Simulation summary

DFT-LDA predicts that Ti2Mo3Si3 (space group Ibam) has a density of states within about 0.4 eV of the Fermi level of 0.644 states/eV per atom.

N12 gives monoclinic Ca4H3F5 (space group Pm, No. 6) a volume of 11.7 Å³/atom.

GGA-PBEsol gives a zinc substitutional on silicon (Zn_Si) in beta-cristobalite SiO2 (space group I-42d, No. 122) (1 out of 8) a net spin moment of the cell of 2 μB and a largest spin moment on one atom of 0.310 μB.

PBEsol+DMFT predicts that a gold substitutional on platinum (Au_Pt) in hexagonal Pt3V (space group P63/mmc, No. 194) (1 out of 18) has a largest lasting moment of a d shell in the paramagnet of 0.744 μB and a largest instantaneous moment of a d shell of 2.005 μB.

HSE06 hybrid DFT predicts that a (100)-oriented monoclinic AgMoZr6 surface (space group C2/m, No. 12) (4.7 Å thick film) has a work function of 3.77 eV.

HISS gives an atomically thin sheet of monoclinic Pt3HfS8 (space group C2/m, No. 12) (2L) a mean electron effective mass of 0.31 m_e.

GGA-PBEsol gives orthorhombic SnCu2Tl2Se4 (space group Fmm2, No. 42) a formation energy of -0.27 eV/atom.

v2-sregTM predicts that a nickel substitutional on copper (Ni_Cu) (site 2 of 3) in eta2-CuAl (1 out of 15) has a density of states within about 0.4 eV of the Fermi level of 0.208 states/eV per atom.

HISS predicts that an atomically thin sheet of trigonal Ga2Mg2S5 (space group P-3m1, No. 164) (1-layer-thick film) has a calculated band gap of 3.08 eV.

DFT-LDA gives tetragonal Cr3B2 (space group P4/mbm, No. 127) (remark: doubtful: it includes the strain energy of another functional's geometry) a formation energy of -0.45 eV/atom.

BLYP predicts that Cl substituting for C (site 2 of 2) in Ti5C4N (space group R-3m) (1 in 16) (remark: doubtful: it includes the strain energy of another functional's geometry) has a substitution energy of 1.55 eV.

HSE06 hybrid DFT predicts that monoclinic Mg2C3 (space group C2/m, No. 12) has a calculated widest gap near the Fermi level of 2.326 eV and a calculated gap between filled and empty levels of 2.326 eV.

r2SCAN meta-GGA predicts that a (110)-oriented cubic AgPdSc2 surface (space group Fm-3m, No. 225) (9.4 Å thick film) has a density of states within about 0.2 eV of the Fermi level of 0.855 states/eV per atom.

r²SCAN+rVV10 gives the (100) surface of LaRhNiGa2 (space group P4/nmm) (6.4 Å film) a surface energy of 1.62 J/m2.

vdW-DF3-opt2 gives an arsenic substitutional on nitrogen (As_N) in tetragonal TiHf4CN4 (space group I4/m, No. 87) (1 out of 16) a density of states within about 0.4 eV of the Fermi level of 0.327 states/eV per atom.

SevenNet-l3i5 (machine-learned potential) predicts that a neutral Ni-on-Cu antisite in Ni7Cu2 (space group P-62m) (27-atom cell, Cu-rich) has a formation energy of -0.02 eV.

AM05 gives a rhodium substitutional on niobium (Rh_Nb) in Cr3Si-type AlNb3 (1 out of 24) a density of states within about 0.4 eV of the Fermi level of 1.130 states/eV per atom.

HISS predicts that a (001)-oriented monoclinic BiScO4 surface (space group P2/c, No. 13) (8.0 Å thick film) has a calculated smallest direct gap of 2.940 eV.

HSE06 hybrid DFT predicts that a neutral Si vacancy in Sc4SiTe3 (space group P2/c) (32-atom cell, from the pure elements) (remark: doubtful: it includes the strain energy of another functional's geometry) has a formation energy of 3.51 eV.

r²SCAN+rVV10 predicts that rhombohedral FeBiO3 has a largest spin moment on one atom of 3.874 μB. When FeBiO3 (R3c) is measured, the ordered moment is 4.11 μB (rhombohedrally distorted perovskite, single crystal, for Fe).

SevenNet-l3i5 (machine-learned potential) gives an oxygen substitutional on chlorine (O_Cl) (site 4 of 4) in rhombohedral CuLi3Cl4 (space group R3m, No. 160) (1 out of 16) a substitution energy of 0.62 eV.

HSEsol predicts that a (111)-oriented L12 Ni3Pt surface (space group Pm-3m, No. 221) (6.2 Å thick film) has a density of states within about 0.2 eV of the Fermi level of 0.330 states/eV per atom, a spin polarisation near the Fermi level of -52.99 % and a largest spin moment on one atom of 1.150 μB.

HSE06 hybrid DFT gives cubic PdPtFe4 (space group F-43m, No. 216) a density of states within about 0.4 eV of the Fermi level of 0.369 states/eV per atom, a spin polarisation near the Fermi level of -44.07 % and a largest spin moment on one atom of 3.140 μB.

HISS+SOC gives a (100)-oriented tetragonal HgNaCsTe2 surface (space group I-4m2, No. 119) (11.9 Å thick film) a calculated band gap of 1.36 eV.

r²SCAN+SOC gives Sb substituting for Ta (site 2 of 4) in Ta4Nb4CN3 (space group P3m1) (1 in 16) a density of states within about 0.4 eV of the Fermi level of 0.426 states/eV per atom.

HSE06 hybrid DFT gives a neutral yttrium-on-ruthenium antisite (Y_Ru) in tetragonal RuYSi (space group P4/nmm, No. 129) (24-site supercell) a density of states within about 0.4 eV of the Fermi level of 0.461 states/eV per atom.

GFN1-xTB (tight binding) predicts that rhombohedral Ti2S3 (space group R-3, No. 148) (remark: doubtful: it relaxed to a cell whose proportions differ from the given one's by over 8%) has a density of states within about 0.4 eV of the Fermi level of 2.687 states/eV per atom.

GGA-PBEsol predicts that trigonal Zn2BaSb2 (space group P-3m1, No. 164) has a formation energy of -0.49 eV/atom.

DFT-LDA gives a (101)-oriented tetragonal Rb2TeCl6 surface (space group I4/m, No. 87) (11.8 Å thick film) a calculated smallest direct gap of 2.788 eV.

r2SCAN meta-GGA predicts that Mg substituting for Al in Ti2AlN (space group P63/mmc) (1 in 8) has a lattice constant a of 2.987 Å, a lattice constant c of 13.69 Å, a mean distance from the doped site to its 12 nearest neighbours of 2.936 Å and a change in volume per atom of 1.228 %.

DFT-LDA gives the (001) surface of ScZrGe (space group P4/nmm) (7.5 Å film) a density of states within about 0.2 eV of the Fermi level of 0.676 states/eV per atom.

r²SCAN+rVV10 gives monoclinic NiZr3Si3 (space group C2/m, No. 12) a density of states within about 0.4 eV of the Fermi level of 0.460 states/eV per atom.